Within r2SCAN, Mg₂CoO₃ in Immm is found to have a cell volume per atom of 9.3 A^3/atom. RbS in Cmce was studied in r2SCAN+rVV10, where its cell volume per atom equals 35.4 A^3/atom. Experiment gives RbS (R-3m) a volume of 39.38 Å³/atom (diffraction). Within r2SCAN, EuRhAsH in P4/nmm is found to have a cell volume per atom of 16.5 A^3/atom. Within r2SCAN, MnCoB₂ in P2₁/m is found to have a cell volume per atom of 8.0 A^3/atom. Sr₂RhSbO₆ in P2₁/c was studied in PBE, where its cell volume per atom equals 13.0 A^3/atom. Within r2SCAN, ScCuAuSi₂ in I4̄m2 (NM calculation) is found to have a cell volume per atom of 16.0 A^3/atom. spinel zinc thioaluminate was studied in r2SCAN+rVV10, where its cell volume per atom equals 17.8 A^3/atom. In experiments on ZnAl2S4 (Fd-3m), the volume is 17.88 Å³/atom (diffraction). Within rev-vdW-DF2, chalcopyrite lithium gallium selenide is found to have a cell volume per atom of 23.5 A^3/atom. Experiment gives LiGaSe2 (Pna21) a volume of 22.98 Å³/atom (diffraction). MnRhAs in Pnma was studied in r2SCAN, where its cell volume per atom equals 15.1 A^3/atom. As measured, MnRhAs (P-62m) has a volume of 15.02 Å³/atom (diffraction). Within r2SCAN+U, manganese ferrite in Imma is found to have a cell volume per atom of 11.3 A^3/atom. In experiments on MnFe2O4 (Fd-3m), the volume is 10.96 Å³/atom (diffraction). CoIBr in I2₁2₁2₁ was studied in PBE0, where its cell volume per atom equals 37.1 A^3/atom. Within r2SCAN, K2RuTaO6 in P63/mmc is found to have a cell volume per atom of 12.9 A^3/atom. Within r2SCAN+U, Mn2(CO3)(SeO3) in Pmn21 is found to have a cell volume per atom of 11.6 A^3/atom. Within r2SCAN+U, CaCo₂O₄ in Pmmn is found to have a cell volume per atom of 10.7 A^3/atom. Within r2SCAN, OsZn₅ in P6₃/mmc is found to have a cell volume per atom of 14.0 A^3/atom. Within PBE, bismuth telluride in R3̄m is found to have a cell volume per atom of 36.9 A^3/atom. When Bi2Te3 (R-3m) is measured, the volume is 33.95 Å³/atom (diffraction). Within r2SCAN, CoPd2Pt2 in I4/mmm is found to have a cell volume per atom of 14.4 A^3/atom. Within PBE, LaBiCu2S4 in P-1 is found to have a cell volume per atom of 20.6 A^3/atom. CsNi₂Te₂ in I4/mmm was studied in r2SCAN, where its cell volume per atom equals 26.6 A^3/atom. Within r2SCAN, ScBe₂C₂ in P3̄m1 is found to have a cell volume per atom of 9.1 A^3/atom. Within r2SCAN, CdIrF₆ in R3̄ is found to have a cell volume per atom of 14.0 A^3/atom. Within r2SCAN, Sr₄ZnBeIr₂O₁₂ in P1̄ is found to have a cell volume per atom of 11.8 A^3/atom. La₂(CN₂)₃ in R3̄c was studied in r2SCAN+rVV10, where its cell volume per atom equals 19.2 A^3/atom. K₄Sb₂Br₃Cl₉ in P1̄ was studied in HSEsol, where its cell volume per atom equals 31.3 A^3/atom. Within PBE, GeSi3O8 in P-4 is found to have a cell volume per atom of 15.7 A^3/atom. Within r2SCAN+U, nickel orthotellurate in Cc is found to have a cell volume per atom of 11.1 A^3/atom. In the lab, Ni3TeO6 (R3) shows a volume of 10.34 Å³/atom (diffraction). NaAuF4 in I4/mcm was studied in HSE06, where its cell volume per atom equals 14.4 A^3/atom. Experimentally, it has a volume of 13.90 Å³/atom (diffraction). Within r2SCAN+rVV10, Ge2As2Te5 in Cm is found to have a cell volume per atom of 27.6 A^3/atom. Mn₃Cr₃O₈ in C2/m was studied in r2SCAN+U, where its cell volume per atom equals 10.9 A^3/atom. Ti₂Fe₃Sb₂ in R3m (NM calculation) was studied in r2SCAN+rVV10, where its cell volume per atom equals 14.6 A^3/atom. Cs₂AgMoCl₆ in Fm3̄m was studied in r2SCAN+U+rVV10, where its cell volume per atom equals 27.6 A^3/atom. Ca4La2Co9Ni4Sb in I4/mcm was studied in r2SCAN, where its cell volume per atom equals 18.6 A^3/atom.